Computed values

| Crystal | Space group | Case | Functional | Remark | Result | experimental value |
|---|---|---|---|---|---|---|
| PdIn2Cu3Sn2 | Pm | - | PET-OMat-S (machine-learned potential) | - | formation energy 0.0 eV/atom | - |
| GeSiO4 | Cmmm | +1% biaxial strain in the (001) plane | GGA-PBEsol | - | lattice constant a 6.145 Å; lattice constant b 6.202 Å; lattice constant c 2.779 Å; density 5.165 g/cm³; mean distance to the nearest neighbour 1.822 Å; shortest distance from O to its first shell of neighbours 1.803 Å | - |
| TaNbV2N4 | Pmm2 | - | PET-OMat-S (machine-learned potential) | without LO-TO splitting | highest zone-center phonon frequency 707 cm-1 | - |
| ordered Nb0.75Ta0.25O2 | C222 | -2% (100) biaxial strain | PET-OMat-S (machine-learned potential) | - | energy relative to the unstrained cell 6.168 meV/atom; mean in-plane stress, positive in tension -4.148 GPa | - |
| ordered Sn0.125Ge0.875 | Pmm2 | -1.6% (001) biaxial strain | GGA-PBE | - | longest distance from Sn to its first shell of neighbours 2.765 Å; strain normal to the (001) plane 0.891 % | - |
| ordered Sn0.5Ge0.5O2 | P-42_1m | - | r2SCAN meta-GGA | - | mean electron effective mass 0.22 m_e | - |
| BaSrF4 | Imma | - | HSE06@PBE | - | computed band gap 8.4 eV | - |
| β-zinc pyrophosphate | - | - | GGA-PBE | - | hole mass (harmonic mean over directions) 1.419 m_e | - |
| ScBN2 | Pmm2 | - | DFT-LDA | - | computed band gap 0.3 eV | - |
| CuPtNiAl3 | Amm2 | - | PET-OMat-S (machine-learned potential) | - | bulk modulus 151 GPa | - |
| layered lithium cobalt oxide | R-3m | -0.5% (11-20) biaxial strain | GGA-PBEsol | without LO-TO splitting | highest zone-center phonon frequency 591 cm-1 | unstrained LiCoO2 (R-3m): highest zone-centre phonon 594 cm⁻¹ (powder, Raman mapping) |
| Ta3TiSi8 | C222 | +1.2% uniaxial strain parallel to [010] | MACE-MPA-0 (machine-learned potential) | - | energy relative to the unstrained cell 2.336 meV/atom; uniaxial stress, positive in tension 4.278 GPa | - |
| ZrHfSi2O8 | Imm2 | - | TASK | - | computed band gap 4.6 eV | - |
| tetragonal SrHfO3 | I4/mcm | - | MACE-MPA-0 (machine-learned potential) | - | volume 14 Å³/atom | - |
| Pt2Si3C3Sn2 | P3m1 | +1.2% (11-20) biaxial strain | rVV10 | - | volume 16 Å³/atom | - |
| HfWC | Pnma | - | r2SCAN meta-GGA | doubtful: it includes the strain energy of another functional's geometry | formation energy -0.5 eV/atom | - |